[PET-OMAD-S (machine-learned potential)] InGa2Al2Sb5 [Cm, monoclinic], biaxial ε_∥ = +2.4%, (010) plane: strain energy E_s = 10.11 meV per atom, average in-plane stress (tensile positive) = 2.209 GPa
[PET-MAD-S 1.6 (machine-learned potential)] SnGe9Si6 [P3m1, trigonal], ε_[0001] = -0.5%, uniaxial: strain energy E_s = 0.164 meV per atom, longitudinal stress in uniaxial tension (+) or compression (−) = -0.572 GPa
[GGA-PBE] rock salt VN [Fm-3m, cubic] (remark: without LO-TO splitting): highest optical phonon frequency at Γ = 359 cm-1
[PET-MAD-S 1.6 (machine-learned potential)] rock-salt InP [Fm-3m]: atomic volume = 20.7 Å^3/atom [measured: InP (F-43m): volume = 25.41 Å³/atom (diffraction)]
[r²SCAN] SnGe [P63/mmc, hexagonal]: atomic volume = 24.3 Å^3/atom
[GGA-PBE] CaZrO3 [P4mm, tetragonal] (remark: doubtful): m_h* (harmonic average over directions) = 1.675 m0
[GGA-PBE] Sn2HgSeTe2 [P-3m1, trigonal], biaxial ε_∥ = -1%, (0001) plane: DOS within ~0.2 eV of E_F = 0.414 states/eV per atom, average in-plane stress (tensile positive) = -0.494 GPa
[GGA-PBEsol] MoSe2, nanosheet: ionisation energy = 5.35 eV
[HSEsol] B3N2P [P-6m2, hexagonal]: calculated VBM–CBM gap = 0.30 eV
[PET-OMAD-S (machine-learned potential)] Ti2HfCN2 [P3m1], -1.5% biaxial strain in the (11-20) plane: atomic volume = 10.0 Å^3/atom
[PET-MAD-S 1.6 (machine-learned potential)] WP [P-6m2, hexagonal]: K_0 = 253 GPa
[rSCAN] Sr3Hf3In2C2 [P-4m2] (remark: doubtful: it includes the strain energy of another functional's geometry): formation energy from the elements = -0.09 eV per atom
[GGA-PBE] La2SSe2 [P-6m2, hexagonal] (remark: doubtful): electron effective mass m* = 0.90 m0
[GGA-PBEsol] CdZnTe2 [P3m1, trigonal]: electron effective mass m* = 0.07 m0
[r²SCAN] HgMg5Te6 [Cm, monoclinic]: mass per unit volume = 4.428 g/cm^3, average distance from each atom to its closest neighbor = 2.799 angstrom, a = 7.935 angstrom, unit cell dimension b = 13.74 angstrom, unit cell dimension c = 7.936 angstrom, ∠(a, c) of the conventional cell = 109.5 °
[rigid-ion Morse (force field)] MgZn4O5 [C2/m, monoclinic], ε_[001] = +2.25%, uniaxial: strain energy E_s = 4.265 meV per atom, longitudinal stress in uniaxial tension (+) or compression (−) = 6.711 GPa
[GGA-PBE] Au3Cu4 [Imm2, orthorhombic], biaxial ε_∥ = -2%, (001) plane: DOS within ~0.2 eV of E_F = 0.279 states/eV per atom
[GGA-PBE] PbCaTi2O6 [P4/mmm, tetragonal]: atomic volume = 12.1 Å^3/atom
[MACE-MPA-0 (machine-learned potential)] Ta2W2CN [P2/m, monoclinic]: atomic volume = 12.9 Å^3/atom
[BLYP] layered LiCoO2 [R-3m, rhombohedral], biaxial ε_∥ = -1.5%, (11-20) plane: atomic volume = 8.4 Å^3/atom [measured: unstrained LiCoO2 (R-3m): volume = 8.06 Å³/atom (diffraction)]
[GGA-PBEsol] MgCdZnO3 [P1, triclinic], ordered Cm structure with 56% unlike-atom pairs: atomic volume = 13.2 Å^3/atom
[MACE-MPA-0 (machine-learned potential)] InAl3O6 [Cm, monoclinic], biaxial ε_∥ = +1.6%, (010) plane: atomic volume = 11.1 Å^3/atom
[GGA-PBE] BAlN2 [P-4m2, tetragonal]: a = 2.813 angstrom, unit cell dimension c = 4.142 angstrom, mass per unit volume = 3.334 g/cm^3, average distance from each atom to its closest neighbor = 1.703 angstrom
[GGA-PBEsol] MgAlCH [P4/mmm, tetragonal], +1.5% [110] uniaxial strain, lateral dimensions fixed: calculated VBM–CBM gap = 0.00 eV
[MACE-MPA-0 (machine-learned potential)] TiMoSi2 [Pmm2], -1.5% biaxial strain in the (001) plane (remark: doubtful: it relaxed to a cell whose proportions differ from the given one's by over 8%): atomic volume = 14.2 Å^3/atom
[r²SCAN] Li4CaMgSi2 [R3m, rhombohedral], biaxial ε_∥ = -1%, (0001) plane: DOS within ~0.2 eV of E_F = 0.127 states/eV per atom
[PET-MAD-S 1.6+D3(BJ) (machine-learned potential)] 1T-HfSe2: atomic volume = 25.1 Å^3/atom
[GGA-PBEsol] Ru2MoSi6 [I4/mmm]: formation energy from the elements = -0.42 eV per atom
[revPBE] Ag6InSn [Pmm2, orthorhombic] (remark: doubtful: it includes the strain energy of another functional's geometry): formation energy from the elements = 0.06 eV per atom
[PBEsol+D3] wurtzite GaAs [P63mc], +1.5% biaxial strain in the (0001) plane: lowest ω_opt(Γ) (< 0 if imaginary) = 50.71 cm-1
[HSE06@PBE] beta-Ga2Se3: calculated direct band gap = 1.951 eV [measured: band gap = 1.98 eV (β, 300 K, electrical)]
[PET-OMat-S (machine-learned potential)] WCo2 [P-3m1, trigonal]: atomic volume = 12.5 Å^3/atom